| compound | symmetry | system | theory | volume per atom [Å^3/atom] | experimental value |
|---|---|---|---|---|---|
| Cd3P2 | Pn-3m | - | PBE+D3 | 24 | volume 22.25 Å³/atom (diffraction) |
| Sr2Zr2Se3Te3 | Amm2, No. 38 | - | DFT-PBEsol | 30 | - |
| α-Ti3Au | Pm-3m | - | DFT-PBEsol | 16 | volume 17.83 Å³/atom (diffraction) |
| zinc-blende InP | - | +0.8% [001] uniaxial strain | DFT-PBEsol | 25 | unstrained InP (F-43m): volume 25.41 Å³/atom (diffraction) |